Calculated properties

Ag2B2S3Se (C2) by hybrid DFT (HSE06) → volume 17 A^3/atom
triclinic CH2N4 (P1), pressurized to 6 GPa by DFT-LDA → volume 8 A^3/atom
Cd3Al3SbAs2Se3 (Cm) by DFT-LDA → volume 26 A^3/atom
silicon-III, pressurized to 6 GPa by WC → volume 17 A^3/atom [observed: Si (Ia-3) at ambient pressure: volume 18.26 Å³/atom (diffraction)]
rhombohedral CdSnO3 (cadmium metastannate) (R3c) by DFT (PBEsol) → volume 12 A^3/atom
rhombohedral ordered GaTe0.5S0.5 (R3m) by PET-OMat-S (machine-learned potential) → volume 23 A^3/atom
CrB-type YGe, -1.6% (001) biaxial strain by DFT (PBEsol) → volume 22 A^3/atom
monoclinic LaSeO3Cl (P21/m) by DFT (r2SCAN) → volume 24 A^3/atom
güggenite (MgCu2O3) by MACE-MPA-0 (machine-learned potential) → volume 10 A^3/atom [observed: volume 9.94 Å³/atom (diffraction)]
pyroxene-type BiGaO3, +0.75% (010) biaxial strain by DFT (r2SCAN) → volume 14 A^3/atom
cubic boron arsenide by r2SCAN+rVV10 → volume 14 A^3/atom [observed: volume 13.63 Å³/atom (diffraction)]
monoclinic C2H3AuClN (P21/m) by BEEF-vdW (remark: doubtful: it relaxed to a cell whose proportions differ from the given one's by over 8%) → volume 17 A^3/atom